Simulation summary

## monoclinic SnVSe4 (P2/m)
LDA results
magnetization M: 0.12 μB/atom

## tetragonal PbSnS2 (P4/mmm)
PW91 results
highest Γ-point phonon frequency of the simulation cell: 130.8 cm^-1

## tetragonal V5S4 (I4/m), N_S, 1 in 12
GGA-PBEsol results
density of states N(E) averaged over approximately EF ± 0.4 eV: 0.620 states/eV per atom

## diamond-cubic Ge (110) surface, 8.0 Å film, hydrogen-capped
rSCAN results
remark: doubtful: it includes the strain energy of another functional's geometry
surface energy γ relative to the bulk crystal and gas-phase H2: 0.336 J/m2

## rhombohedral GeBiSbTe4 (R3m), 2D slab, 1 layer
PET-OMat-S (machine-learned potential) results
remark: doubtful: it includes the strain energy of another functional's geometry
E_f: -0.15 eV/atom

## tetragonal Co4Rh (110) surface (I4/m), 4.0 Å film
GGA-PBEsol results
remark: doubtful
density of states N(E) averaged over approximately EF ± 0.2 eV: 1.326 states/eV per atom

## SnBaS2, slab model of the (010) surface, about 12 Å thick
GGA-PBEsol results
E_vac − E_CBM: 2.05 eV

## monoclinic Si5GeN8 (Pm), Al_Si (site 1 of 5), 1 in 10
GGA-PBE results
unit cell dimension a: 7.796 Å
unit-cell parameter b: 2.968 Å
unit cell dimension c: 7.789 Å
average distance from the dopant site to its 4 nearest neighbors: 1.837 Å
per-atom volume change ΔV/V0: 1.715 %

## tetragonal PbMg4P2As2 (P4/mmm), Mg_Pb (q = 0), 36-atom cell, from the pure elements
r²SCAN results
E_form: -0.38 eV

## Sb4S3Se3 (Pm), As substituting for S (site 5 of 6), 1 in 12
SevenNet-0+D3(BJ) (machine-learned potential) results
substitution energy E_sub: 1.09 eV

## chalcopyrite ZnGeAs2 (I-42d), (110) surface, 5.9 Å film
LDA results
work function φ: 5.20 eV

## C49 TiSi2 (001) surface (Cmcm), 5.3 Å film
MACE-MPA-0 (machine-learned potential) results
surface energy γ: 1.84 J/m2

## A15 SnNb3 (Pm-3n)
WC results
remark: doubtful
density of states N(E) averaged over approximately EF ± 0.4 eV: 1.055 states/eV per atom

## chalcopyrite GaCuS2
GGA-PBEsol results
mean atomic volume: 18.3 Å³/atom
expt.: volume = 18.75 Å³/atom (diffraction)

## WC-type VN (P-6m2), (11-20) surface, 5.5 Å film
GGA-PBEsol results
work function φ: 4.14 eV
expt.: VN (Fm-3m): work function = 3.56 eV

## orthorhombic NiCoHfY (010) surface (Pmc21), 15.4 Å film
GGA-PBE results
density of states N(E) averaged over approximately EF ± 0.2 eV: 0.819 states/eV per atom